{"compound": "ceria (CeO2)", "system": "(111) surface plane, d_slab = 9.3 Å", "method": "DFT (PBE)", "ionisation energy [eV]": 6.3, "expt.": "CeO2 (Fm-3m): ionisation energy = 7.7 eV (film, (111) face, photoelectron spectroscopy)"}
{"compound": "orthorhombic NbTaTiC3 (010) surface", "space_group": "Imm2, No. 44", "system": "d_slab = 4.4 Å", "method": "r2SCAN meta-GGA", "calculated E_gap [eV]": 0.0}
{"compound": "orthorhombic hafnium titanate (010) surface", "space_group": "P2_12_12, No. 18", "system": "d_slab = 7.6 Å", "method": "r2SCAN meta-GGA", "γ_surf [J/m^2]": 1.5}
{"compound": "rhombohedral SrBaPI", "space_group": "R3m, No. 160", "system": "neutral Ba vacancy, vs. pure elements, 28 atoms/cell", "method": "SevenNet-l3i5+D3(BJ) (machine-learned potential)", "defect formation enthalpy ΔHf [eV]": 3.6}
{"compound": "4H-zinc sulfide", "system": "neutral Zn vacancy (site 1 of 2), +1.6% biaxial (0001) strain, 32-atom supercell, Zn-rich conditions", "method": "PET-OMat-S (machine-learned potential)", "defect formation enthalpy ΔHf [eV]": 3.9}
{"compound": "trigonal AlScIn2As4 (11-20) surface", "space_group": "P3m1, No. 156", "system": "d_slab = 10.6 Å", "method": "DFT (PBEsol)", "calculated direct gap Eg,dir [eV]": 1.175}
{"compound": "rhombohedral Mg5S3Se2", "space_group": "R3m, No. 160", "method": "DFT (PBE)", "cell length a [Å]": 4.111, "lattice constant c [Å]": 50.29, "calculated density [g/cm³]": 2.542, "average nearest-neighbor distance [Å]": 2.490, "closest atom–atom distance [Å]": 2.467}
{"compound": "wurtzite indium antimonide (10-10) surface", "system": "d_slab = 11.9 Å", "method": "SevenNet-0 (machine-learned potential)", "γ_surf [J/m^2]": 0.3}
{"compound": "delta′-dititanium nitride", "system": "substitutional H impurity at the N site, 1 out of 10", "method": "PET-MAD-S 1.6 (machine-learned potential)", "substitution energy E_sub [eV]": 4.2}
{"compound": "orthorhombic AlGa2As3 (010) surface", "space_group": "Imm2, No. 44", "system": "d_slab = 6.0 Å", "method": "HSE06@PBE", "calculated E_gap [eV]": 0.8}
{"compound": "monoclinic Zn2CdMgSe4", "space_group": "Cm, No. 8", "method": "DFT (PBEsol)", "mean atomic volume [A^3/atom]": 25}
{"compound": "cubic palladium diselenide", "method": "optB86b-vdW", "remark": "doubtful: it includes the strain energy of another functional's geometry", "heat of formation [eV per atom]": -0.3}
{"compound": "Ta2NbN3", "space_group": "P-62c", "system": "(10-10) surface, 9.0 Å film", "method": "r2SCAN meta-GGA", "DOS near EF (about ±0.2 eV) [states/eV per atom]": 0.428}
{"compound": "SnSb2Te4", "system": "neutral Te vacancy (6-fold site) in a sheet, supercell of 28 atoms", "method": "PBE+D3", "remark": "doubtful", "ionisation energy [eV]": 4.3}
{"compound": "rhombohedral AlYLa2O6", "space_group": "R-3, No. 148", "method": "DFT (PBE)", "bulk modulus B0 [GPa]": 142}
{"compound": "hexagonal Ti2NCl (11-20) surface", "space_group": "P-6m2, No. 187", "system": "d_slab = 6.0 Å", "method": "DFT-LDA", "DOS near EF (about ±0.2 eV) [states/eV per atom]": 0.896}
{"compound": "tetragonal magnesium hydride", "system": "substitutional In impurity at the Mg site, 1 out of 16", "method": "r2SCAN meta-GGA", "remark": "doubtful: the moment doesn't fit the electron count, so bands are partly filled on this k-mesh", "calculated widest gap in the density of states around EF [eV]": 3.029, "calculated energy gap between occupied and unoccupied states [eV]": 0.000}
{"compound": "nickel monosilicide", "system": "film, in (001) orientation,, with a thickness of about 11 Å", "method": "DFT (PBE)", "electron work function [eV]": 4.7}
{"compound": "trigonal CuAgCl2 (11-20) surface", "space_group": "P3m1, No. 156", "system": "d_slab = 7.9 Å", "method": "DFT (PBEsol)", "ionisation energy [eV]": 5.5}
{"compound": "monoclinic Ag2Pd", "space_group": "C2/m, No. 12", "method": "MACE-MPA-0 (machine-learned potential)", "mean atomic volume [A^3/atom]": 17}
{"compound": "tetragonal In2Sc3N5 (110) surface", "space_group": "I4/mmm, No. 139", "system": "d_slab = 9.1 Å", "method": "DFT (PBEsol)", "calculated E_gap [eV]": 1.1}
{"compound": "trigonal Ga2AsSb", "space_group": "P3m1, No. 156", "system": "neutral Sb on the Ga site (next to 1 As and 3 Sb), vs. pure elements, 36 atoms/cell", "method": "MACE-MPA-0 (machine-learned potential)", "defect formation enthalpy ΔHf [eV]": 1.2}
{"compound": "hexagonal Al2BaP2 (11-20) surface", "space_group": "P6_3/mmc, No. 194", "system": "d_slab = 7.9 Å", "method": "DFT (PBE)", "calculated direct gap Eg,dir [eV]": 0.762}
{"compound": "hexagonal NiPd (11-20) surface", "space_group": "P-6m2, No. 187", "system": "d_slab = 6.6 Å", "method": "DFT (PBEsol)", "average nearest-neighbor distance [Å]": 2.432, "distance between the top and bottom atomic planes of the slab [Å]": 5.384, "closest atom–atom distance [Å]": 2.321}